3C-silicon carbide
functional: AM05
isotropic shear modulus: 187 GPa
isotropic Young's modulus: 437 GPa
isotropic Poisson's ratio: 0.170
elastic constant C11: 389 GPa
elastic constant C12: 137 GPa
elastic constant C13: 137 GPa
lab value: shear modulus = 191 GPa (β), Young's modulus = 420 GPa (β), Poisson's ratio = 0.21 (β, ceramic), C11 = 395 GPa, C12 = 142 GPa (zinc blende (3C, beta), quoted earlier experiment)

B1 yttrium antimonide
functional: DFT (PBEsol)
isotropic shear modulus: 37.8 GPa
isotropic Young's modulus: 95.2 GPa
isotropic Poisson's ratio: 0.259
elastic constant C11: 164 GPa
elastic constant C12: 17.0 GPa
elastic constant C13: 17.0 GPa

Nb2CAs MAX phase [P63/mmc, #194]
functional: vdW-DF-cx
isotropic shear modulus: 129 GPa
isotropic Young's modulus: 323 GPa
isotropic Poisson's ratio: 0.256
elastic constant C11: 350 GPa
elastic constant C12: 119 GPa
elastic constant C13: 174 GPa

cubic cesium lead chloride
functional: HSE06 hybrid DFT
isotropic shear modulus: 9.86 GPa
isotropic Young's modulus: 25.9 GPa
isotropic Poisson's ratio: 0.311
elastic constant C11: 51.8 GPa
elastic constant C12: 8.3 GPa
elastic constant C13: 8.3 GPa
lab value: shear modulus = 5.67 GPa (cubic perovskite, single crystal, 323 K, isotropic Hill average from single-crystal elastic constants, ultrasonic pulse), Poisson's ratio = 0.373 (cubic perovskite, 323 K, Hill average of single-crystal constants, pulse ultrasonic elastic constants)

B1 calcium telluride
functional: rev-vdW-DF2
isotropic shear modulus: 25.8 GPa
isotropic Young's modulus: 63.5 GPa
isotropic Poisson's ratio: 0.231
elastic constant C11: 92.5 GPa
elastic constant C12: 12.8 GPa
elastic constant C13: 12.8 GPa

C15 ZrFe2 [Fd-3m]
functional: rev-vdW-DF2
isotropic shear modulus: 68.2 GPa
isotropic Young's modulus: 180 GPa
isotropic Poisson's ratio: 0.316
elastic constant C11: 233 GPa
elastic constant C12: 128 GPa
elastic constant C13: 128 GPa
lab value: shear modulus = 75.6 GPa (longitudinal and transverse sound velocities), Young's modulus = 186 GPa (polycrystal, sound velocities), Poisson's ratio = 0.26 (polycrystal, derived from the sound-velocity E and G of Okada et al.)

HgIn2Te4 [I-42m, #121]
functional: optB86b-vdW
isotropic shear modulus: 13.7 GPa
isotropic Young's modulus: 35.4 GPa
isotropic Poisson's ratio: 0.290
elastic constant C11: 40.2 GPa
elastic constant C12: 26.5 GPa
elastic constant C13: 21.0 GPa
lab value: C11 = 43.1 GPa (defect stannite, single crystal, 77 K, ultrasonic), C12 = 25.4 GPa (defect stannite, single crystal, 77 K or room temperature, ultrasonic pulse superposition), C13 = 21.8 GPa (defect stannite, single crystal, 77 K or room temperature, ultrasonic pulse superposition)

CoCO3 (cobalt carbonate) [R-3c, #167]
functional: AM05
isotropic shear modulus: 60.8 GPa
isotropic Young's modulus: 158 GPa
isotropic Poisson's ratio: 0.299
elastic constant C11: 263 GPa
elastic constant C12: 112 GPa
elastic constant C13: 84.0 GPa

rock-salt vanadium nitride
functional: RPBE
isotropic shear modulus: 144 GPa
isotropic Young's modulus: 365 GPa
isotropic Poisson's ratio: 0.270
elastic constant C11: 509 GPa
elastic constant C12: 142 GPa
elastic constant C13: 142 GPa
lab value: shear modulus = 142 GPa (NaCl type), Young's modulus = 380 GPa (cubic, 298 K); VN (Fm-3m): Poisson's ratio = 0.256 (film, VRH average of measured elastic constants), C11 = 533 GPa (film, line-focus acoustic microscopy), C12 = 135 GPa (film, line-focus acoustic microscopy)

Nb2AlC MAX phase
functional: rev-vdW-DF2
isotropic shear modulus: 117 GPa
isotropic Young's modulus: 288 GPa
isotropic Poisson's ratio: 0.232
elastic constant C11: 319 GPa
elastic constant C12: 95.6 GPa
elastic constant C13: 122 GPa
lab value: shear modulus = 117 GPa (polycrystal, ultrasonic speeds of sound), Young's modulus = 286 GPa (polycrystal, ultrasonic speeds of sound), Poisson's ratio = 0.21 (polycrystal, ultrasonic speeds of sound)

antifluorite Mg2Sn [Fm-3m]
functional: DFT (PBEsol)
isotropic shear modulus: 29.9 GPa
isotropic Young's modulus: 73.1 GPa
isotropic Poisson's ratio: 0.222
elastic constant C11: 77.7 GPa
elastic constant C12: 26.9 GPa
elastic constant C13: 26.9 GPa
lab value: shear modulus = 34.2 GPa (single crystal, isotropic average of measured single-crystal elastic constants), C11 = 82.4 GPa (sound velocities), C12 = 20.8 GPa

tetragonal silver gallium sulfide
functional: MS2
isotropic shear modulus: 17.2 GPa
isotropic Young's modulus: 47.5 GPa
isotropic Poisson's ratio: 0.382
elastic constant C11: 87.8 GPa
elastic constant C12: 60.2 GPa
elastic constant C13: 58.4 GPa
lab value: shear modulus = 19 GPa, Young's modulus = 52 GPa, Poisson's ratio = 0.37, C11 = 87.9 GPa (tetragonal, single crystal, 298 K), C12 = 56 GPa (average of published measurements), C13 = 59.2 GPa (tetragonal, single crystal, 298 K)